First-principles data

| formula | space group | theory | volume [Å³ per atom] | experiment |
|---|---|---|---|---|
| rhombohedral PbGeO₃ (lead metagermanate) | R-3 | DFT-r2SCAN | 17 | volume 17.08 Å³/atom (293 K, diffraction) |
| Si2Se | Cmcm | B3LYP | 36 | - |
| kagome FeSn | P6/mmm | DFT-r2SCAN | 18 | volume 18.15 Å³/atom (diffraction) |
| PbBi2Te4 | R-3m | HSE06+D3 | 33 | - |
| Zr4ZnSi | P4/mcc | DFT-r2SCAN | 20 | - |
| orthorhombic CsDyZnTe₃ | Cmcm | DFT-r2SCAN | 37 | volume 35.46 Å³/atom (153 K, diffraction) |
| orthorhombic Sc₅Pd₂Al₃ | Cmcm | DFT-r2SCAN | 20 | - |
| YCu4In | F-43m | DFT-r2SCAN | 15 | - |
| orthorhombic La₄Ni₃Ir | Pmm2 | DFT-r2SCAN | 23 | - |
| tetragonal Ag₄Zn₃ | I4/mmm | DFT-r2SCAN | 16 | - |
| monoclinic scandium oxide fluoride | P2₁/c | DFT-r2SCAN | 11 | volume 11.46 Å³/atom (diffraction) |
| orthorhombic Tm₃Fe₂Ge₃ | Cmcm | DFT-PBEsol | 18 | - |